{"formula": "GeHg2SnO5", "sg": "P3m1", "xc": "MS2", "calculated band gap [eV]": 0.00}
{"formula": "HgSbSe2", "sg": "R-3m", "case": "in the NaSbSe2 lattice", "xc": "PBE", "calculated band gap [eV]": 0.00}
{"formula": "ordered PdIn1.25Ga0.75", "sg": "P-43m", "xc": "r2SCAN", "calculated band gap [eV]": 0.00}
{"formula": "NaAg4I5", "sg": "C2/m", "xc": "GFN1-xTB (tight binding)", "calculated band gap [eV]": 1.95}
{"formula": "HgPbSSe", "sg": "P3m1", "xc": "HSE03", "calculated band gap [eV]": 0.86}
{"formula": "NaLiS", "sg": "P63/mmc", "xc": "r2SCANh", "calculated band gap [eV]": 4.47}
{"formula": "ZrTi3N4", "sg": "Pm-3m", "case": "+1% uniaxial strain along [001]", "xc": "LDA (VWN)", "calculated band gap [eV]": 0.00}
{"formula": "Bi2Sb4Se3Te6", "case": "atomically thin sheet", "xc": "HSE06", "calculated band gap [eV]": 1.08}
{"formula": "Ga3Al2As4Sb", "sg": "R3m", "case": "under biaxial strain of +2.4% in the (0001) plane, other dimensions fixed", "xc": "PBEsol", "calculated band gap [eV]": 0.00}
{"formula": "GeSiO4", "sg": "Cmmm", "case": "+1% biaxial strain in the (100) plane", "xc": "GW (G₀W₀@PBE)", "calculated band gap [eV]": 5.20}
{"formula": "W2MoSi6", "sg": "C222", "case": "(001) in-plane biaxial strain of +1%", "xc": "PBE0", "calculated band gap [eV]": 0.98}
{"formula": "Co3NiSi4", "sg": "R3", "case": "(0001) in-plane biaxial strain of -1%", "xc": "PBEsol", "calculated band gap [eV]": 0.00}
{"formula": "SrPbTi2O6", "sg": "I4mm", "case": "+1.5% strain applied along the [100] axis", "xc": "PBEsol", "calculated band gap [eV]": 2.00, "expt.": "Pb0.5Sr0.5TiO3 (alloy): optical gap 3.55 eV (film)"}
{"formula": "Ge2CO6", "sg": "C2", "case": "in the Si2CO6 lattice", "xc": "PBE0@PBE", "calculated band gap [eV]": 6.79}
{"formula": "Hf3SiO8", "sg": "C2/m", "xc": "r2SCAN", "calculated band gap [eV]": 3.31}
{"formula": "half-Heusler LuPtBi", "sg": "F-43m", "xc": "LDA", "calculated band gap [eV]": 0.00}
{"formula": "zinc blende hafnium(IV) carbide", "xc": "HSE06@PBE", "calculated band gap [eV]": 1.06}
{"formula": "gamma-YDS", "case": "(001) in-plane biaxial strain of -0.75%", "xc": "PBEsol", "calculated band gap [eV]": 4.99}
{"formula": "ordered Sn0.0625Ge0.3125Si0.625", "sg": "P1", "case": "-2.4% strain applied along the [010] axis", "xc": "PBE", "remark": "doubtful: the k-points may have missed a band edge, or a crossing of bands", "calculated band gap [eV]": 0.26}
{"formula": "CaY6Ag", "sg": "P-6m2", "xc": "RPBE", "calculated band gap [eV]": 0.00}
{"formula": "WNbAl6", "sg": "C2/m", "xc": "PBEsol", "calculated band gap [eV]": 0.00}
{"formula": "Sc2InGaO6", "sg": "P-6m2", "xc": "HSEsol", "calculated band gap [eV]": 3.90}
{"formula": "YInAl6O12", "sg": "P1", "xc": "HSE03", "calculated band gap [eV]": 4.90}
{"formula": "Ni5Al3", "sg": "Cmmm", "case": "(001) in-plane biaxial strain of -3%", "xc": "r2SCAN+rVV10", "calculated band gap [eV]": 0.00}
{"formula": "hafnium germanate (HfGeO4)", "sg": "Cmmm", "xc": "GW (G₀W₀@PBEsol)", "calculated band gap [eV]": 3.43}
{"formula": "rhombohedral BiAlO3", "case": "(0001) in-plane biaxial strain of -1%", "xc": "PBE0@PBE", "calculated band gap [eV]": 4.86}
{"formula": "ordered Zr0.5Ti0.5O2", "sg": "I-4m2", "case": "(001) in-plane biaxial strain of -2%", "xc": "LDA", "calculated band gap [eV]": 2.43, "expt.": "unstrained Zr0.5Ti0.5O2 (alloy, Pbcn): band gap 3.65 eV (diffuse reflectance at room temperature)"}
{"formula": "VWSi4", "sg": "C2/m", "xc": "r2SCAN", "calculated band gap [eV]": 0.00}
{"formula": "caesium hexafluoroarsenate (CsAsF6)", "sg": "R-3", "case": "in the RbAsF6 lattice", "xc": "LDA", "calculated band gap [eV]": 5.52}
{"formula": "Mn2CoPd", "sg": "P4/mmm", "case": "-2% uniaxial strain along [001]", "xc": "LDA", "calculated band gap [eV]": 0.00}
{"formula": "Ga7CCl12", "sg": "R-3", "case": "at 4 GPa", "xc": "LDA", "calculated band gap [eV]": 0.00}
{"formula": "Ga2AlAs3", "sg": "Cm", "xc": "HSE06@PBE", "calculated band gap [eV]": 1.15}